Computed values

crystal  symmetry  case  experimental value  functional  volume in RPBE [Å³ per atom]  formation energy in RPBE [eV per atom]
tetragonal PtCs8  I4/m, No. 87  compare: mixture  -  RPBE  103.76  0.037
orthorhombic BeO  Pnma, No. 62  compare: structure  BeO (P63mc): volume = 6.90 Å³/atom (diffraction); BeO (α, P63mc): formation enthalpy = -145.4 kcal/mol (298 K)  RPBE  7.44  -2.530
tetragonal Y13Li3O10N6  P4/mmm, No. 123  compare: mixture  -  RPBE  14.01  -2.297
orthorhombic Bi5Y6Te7  C222, No. 21  compare: mixture  -  RPBE  30.93  -1.011